Computed values

Experimentally, Fe3Se4 (C2/m) has a density of 6.52 g/cm³ (monoclinic, pseudo NiAs type, powder, 293 K, X-ray density from cell, neutron diffraction) and b = 3.53 Å (diffraction, on the paper's own axes). Calculations on Fe3Se4 [C2/m] with GGA-PBEsol yield a density of 7.516 g/cm³, a mean distance to the nearest neighbour of 2.346 Å, a lattice constant a of 11.80 Å, a lattice constant b of 3.431 Å, a lattice constant c of 5.923 Å and a β of the conventional cell of 117.0 °.